Simulation summary

When Ge2HfSiO8 (space group Pmmm) is calculated with vdW-DF3-opt2, the conduction-band effective mass is 0.30 m₀.
We ran HSE06 on Pd2CuSn intermetallic (space group Fm-3m) (4 GPa) and found that its D(E) averaged from about 0.2 eV below to about 0.2 eV above E_F is 0.299 states/eV per atom and its average band velocity magnitude at E_F is 11.73 10⁵ m/s.
When Cr2ZrTi2CP4 (space group Imm2) is calculated with MS-PBEl, the calculated bandgap energy is 0.00 eV.
As measured, FeNi2Ge (alloy, Pm-3m) has a formation enthalpy of -103.2 kJ/mol (high-temperature direct reaction calorimetry). We ran r2SCAN on the iron nickel germanide FeNi2Ge (space group Fm-3m) and found that its E_form is -0.16 eV/atom.
When Ti2CrPt9 (space group P4/mmm) (-1% biaxial strain in the (110) plane) is calculated with PBEsol, the cell length a is 3.885 Å, the length of lattice vector c is 11.55 Å, the calculated density is 18.14 g/cm3, the average nearest-neighbor distance is 2.707 Å, the shortest Pt nearest-neighbour distance is 2.692 Å and the first-shell Pt bond distance (max.) is 2.773 Å.
When OsSn2 intermetallic (space group I4/mcm) (+1.5% [100] uniaxial strain) is calculated with PBEsol, the D(E) averaged from about 0.2 eV below to about 0.2 eV above E_F is 0.833 states/eV per atom, the strain energy is 2.727 meV atom⁻¹ and the σ (uniaxial, tension positive) is 2.676 GPa.
When the titanium phosphide Ti4P5 (space group I4/m) is calculated with r2SCAN, the calculated density is 3.815 g/cm3, the average nearest-neighbor distance is 2.461 Å, the cell length a is 7.797 Å, the length of lattice vector c is 4.959 Å and the mean first-shell distance at the P site is 2.481 Å.
When the gold indium antimonide Au6InSb (space group Pmm2) (-3% [100] uniaxial strain) is calculated with PBEsol, the mean atomic volume is 18.3 Å3/atom.
We ran LDA (VWN) on YOH (space group F-43m) (in the LaOH lattice) and found that its hole effective mass (harmonic mean over directions) is 1.785 m₀.
We ran HISS on AlGaP2Te4Se4 (space group P1) (+0.5% [100] uniaxial strain) and found that its calculated E_g (direct) is 1.762 eV.
We ran HSE12 on Nb3Au (space group Pm-3n) (+3% biaxial strain in the (111) plane) and found that its D(E) averaged from about 0.2 eV below to about 0.2 eV above E_F is 0.825 states/eV per atom.
When ZrNbSe2Te2 (space group P-3m1) is calculated with r2SCAN+rVV10, the calculated bandgap energy is 0.00 eV.
When Ta6SiC2 (space group P-6) is calculated with r2SCAN+rVV10, the D(E) averaged from about 0.2 eV below to about 0.2 eV above E_F is 0.628 states/eV per atom.
We ran PBEsol on the uranium iron phosphide UFe2P2 (space group P4/nmm) ((001) biaxial strain, ε = +0.5%) and found that its D(E) averaged from about 0.2 eV below to about 0.2 eV above E_F is 1.008 states/eV per atom, its electron spin polarization in an energy window around E_F is 41.21 %, its maximum atom-resolved spin moment is 0.349 μB, its strain energy is 0.711 meV atom⁻¹ and its average in-plane normal stress (+ tensile, − compressive) is 1.711 GPa.
We ran PBEsol on NaCdF3 (space group R3c) (-2% uniaxial strain along [11-20]) and found that its energy at which optical absorption first reaches 10 per micrometre is 4.848 eV, its reflectance at 589 nm is 4.416 %, its index of refraction at 589 nm is 1.532, its imaginary part of the refractive index at 589 nm is 0.000, its index of refraction at 193 nm is 1.627 and its imaginary part of the refractive index at 193 nm is 0.485.
We ran HSE06+D3 on C2N2 (space group Pbca) ((001) biaxial strain, ε = -2%) and found that its calculated E_g (direct) is 6.323 eV.
We ran PET-OMat-S (machine-learned potential) on ordered In0.5Ga0.5Sb (space group P-4m2) and found that its shear modulus (VRH average) is 17.72 GPa, its VRH-averaged elastic modulus E is 47.43 GPa, its ν_H is 0.338, its polycrystalline longitudinal elastic wave velocity v_l is 3.288 km s⁻¹, its v_t (polycrystal) is 1.625 km s⁻¹ and its Debye temperature from elastic constants is 182.2 K.
When NbMo5 intermetallic (space group P-3m1) is calculated with HSE06, the calculated bandgap energy is 0.00 eV.
We ran r2SCAN on ZrCo2Al intermetallic (space group Pm-3m) and found that its D(E) averaged from about 0.4 eV below to about 0.4 eV above E_F is 0.431 states/eV per atom, its electron spin polarization in an energy window around E_F is 34.48 % and its maximum atom-resolved spin moment is 0.980 μB.
We ran LDA on C4H5N3O5 (space group P-1) ((001) biaxial strain, ε = -1.2%) and found that its calculated E_g (direct) is 2.568 eV.
We ran PET-MAD-S 1.6 (machine-learned potential) on AlGa3Sn4S4 (space group Pm) (remark: doubtful: it includes the strain energy of another functional's geometry) and found that its E_form is -0.40 eV/atom.
We ran PBEsol+DMFT on the molybdenum chromium antimonide MoCrSb4 (space group Cm) ((001) biaxial strain, ε = -1.2%) and found that its calculated bandgap energy is 0.00 eV.
We ran r2SCAN on Sc5Ag4In (space group P4/mmm) (+0.75% biaxial strain in the (001) plane) and found that its mean atomic volume is 20.6 Å3/atom.
We ran r2SCAN on Sr3NbFe2O9 (space group P-3m1) and found that its net magnetization is 0.58 Bohr magnetons per atom.
When Hf2TiS4Se2 (space group Cm) is calculated with HSE06+D3, the shortest Ti nearest-neighbour distance is 2.430 Å and the first-shell Ti bond distance (max.) is 2.532 Å.
We ran PBEsol on Sn2BiSbSe2S3 (space group Cm) and found that its reflectance at 589 nm is 55.13 %, its index of refraction at 589 nm is 4.036, its imaginary part of the refractive index at 589 nm is 3.258, its index of refraction at 193 nm is 1.115 and its imaginary part of the refractive index at 193 nm is 1.564.
We ran r2SCAN on the niobium cobalt germanide NbCo4Ge5 (space group P4/mmm) and found that its D(E) averaged from about 0.2 eV below to about 0.2 eV above E_F is 0.427 states/eV per atom, its electron spin polarization in an energy window around E_F is 3.94 % and its maximum atom-resolved spin moment is 0.987 μB.
When CIF3 (space group Cmc21) (-0.75% biaxial strain in the (010) plane) is calculated with HSEsol, the calculated E_g (direct) is 4.636 eV.
When GeS3 (amorphous) at ambient pressure is measured, the density is 2.5 g/cm³. We ran r2SCAN+rVV10 on GeS3 (space group P21/m) (1.5 GPa) and found that its calculated density is 3.446 g/cm3, its average nearest-neighbor distance is 2.181 Å and its mean distance between the germanium site and the 4 closest atoms is 2.544 Å.
When TiRh4Zn2Ge (space group P4/mmm) (-1% biaxial strain in the (001) plane) is calculated with PBEsol, the mean atomic volume is 13.3 Å3/atom.
We ran TASK on BeHg3SeTe3 (space group Amm2) (1 GPa) and found that its calculated E_g (direct) is 0.442 eV.
When NiCuSn8 (space group C222) is calculated with PET-OMat-S (machine-learned potential), the bulk elastic modulus is 43 GPa.